When bismuth antimonate [Cmmm, #65] is calculated with r2SCAN meta-GGA, the V/N is 14.3 A^3/atom. Experimentally, BiSbO4 (C2/c) has a volume of 12.86 Å³/atom (293 K, diffraction). We ran DFT (PBE) on TeMoO6 [Pmm2, #25] and found that its computed Eg is 0.00 eV. When InAl3La2 [Pmm2, #25] (+2% biaxial strain in the (001) plane) is calculated with DFT (PBEsol), the lattice parameter a is 3.900 Å, the lattice parameter b is 4.786 Å, the lattice parameter c is 8.068 Å, the crystal density is 5.223 g/cm^3, the mean nearest-neighbor separation is 2.877 Å and the min. In–1NN distance is 2.743 Å. We ran revPBE on TaPbSe2 [P-6m2] (at 3 GPa) and found that its DOS near EF (about ±0.2 eV) is 0.424 states/eV per atom and its mean Fermi velocity ⟨vF⟩ is 5.009 10⁵ m/s. When Sc3C2Br [P-3m1, #164] (on the lattice of Sc3C2Cl) is calculated with WC (remark: doubtful), the reciprocal of the direction-averaged inverse hole effective mass is 0.591 mₑ. When Bi2TlRbO4 [C2, #5] (-2% uniaxial strain along [100]) is calculated with PBE+D3(BJ), the reciprocal of the direction-averaged inverse hole effective mass is 2.137 mₑ. We ran HSE06@PBE on Y2GeSiO7 [Pm] (+2% biaxial strain in the (001) plane) and found that its computed smallest direct gap is 5.889 eV. When Zn2Mg2STe3 [Pm, #6] (-0.8% biaxial strain in the (001) plane) is calculated with PBE+D3(BJ), the reciprocal of the direction-averaged inverse hole effective mass is 0.298 mₑ. When SrCd2As2 [P-3m1] (+2% uniaxial strain along [1-100]) is calculated with optB88-vdW, the energy difference ΔE with respect to the unstrained lattice is 2.591 meV atom⁻¹ and the σ (uniaxial, tension positive) is 1.565 GPa. We ran PET-OMAD-S (machine-learned potential) on ZnCdSe2 [R3m, #160] (remark: without LO-TO splitting) and found that its highest Γ-point phonon frequency is 210 cm^-1. We ran PET-OMAD-S+D3(BJ) (machine-learned potential) on BiAgO2 [Pmc21, #26] (-2% biaxial strain in the (001) plane) (remark: doubtful: it relaxed to a cell whose proportions differ from the given one's by over 8%) and found that its energy difference ΔE with respect to the unstrained lattice is 4.772 meV atom⁻¹ and its mean in-plane stress (negative in compression) is -2.794 GPa. We ran DFT (PBEsol) on SiWO5 [Pm, #6] and found that its min. O–1NN distance is 1.662 Å and its longest O–neighbour distance in the first coordination sphere is 1.892 Å. When Al3Ga4InN8 [Cm, #8] (+3% uniaxial strain along [001]) is calculated with HSE06@PBE, the computed smallest direct gap is 2.723 eV. We ran AM05 on TiMg7 [P-6m2, #187] and found that its computed Eg is 0.00 eV. When FeSc2NaO6 [R-3, #148] is calculated with DFT (PBEsol), the V/N is 11.4 A^3/atom. We ran DFT (PBEsol) on VTaO5 [I4mm, #107] (remark: doubtful) and found that its formation energy from the elements is -2.36 eV/atom. When AgCoRu2 [Pmmm, #47] is calculated with MACE-MPA-0 (machine-learned potential), the formation energy from the elements is 0.49 eV/atom. We ran CHGNet 0.3.0 (machine-learned potential) on AlBN2 [P3m1, #156] (-1.2% uniaxial strain along [0001]) and found that its lowest zone-center optical phonon frequency (negative if imaginary) is 166.2 cm^-1. We ran r²SCAN+rVV10 on 2H-WSe2 [P63/mmc] and found that its bulk elastic modulus is 52 GPa. Experimentally, it has a bulk modulus of 72 GPa. When MnCd3S4 [Pmm2, #25] is calculated with r2SCAN meta-GGA, the reciprocal of the direction-averaged inverse hole effective mass is 0.530 mₑ and the largest on-site spin moment is 4.204 μB. We ran DFT (PBE) on ZrPtSi [F-43m] (-1.5% biaxial strain in the (001) plane, other dimensions held) and found that its lowest zone-center optical phonon frequency (negative if imaginary) is 216.9 cm^-1. When a freestanding sheet of W2TaS3Se3 is calculated with r2SCAN meta-GGA, the workfunction is 5.56 eV. When CuNiCo [P3m1, #156] is calculated with PET-OMat-S (machine-learned potential), the G_Hill is 75.53 GPa, the Young's modulus (Voigt–Reuss–Hill average) is 198.4 GPa, the elastic stiffness c11 is 311.6 GPa, the elastic stiffness c12 is 129.0 GPa, the elastic stiffness c13 is 98.28 GPa and the elastic stiffness c33 is 319.4 GPa. We ran rev-vdW-DF2 on lead sulfide [P63mc, #186] and found that its V/N is 27.0 A^3/atom. Measurements on PbS (Fm-3m) find a volume of 25.98 Å³/atom (200 K, diffraction).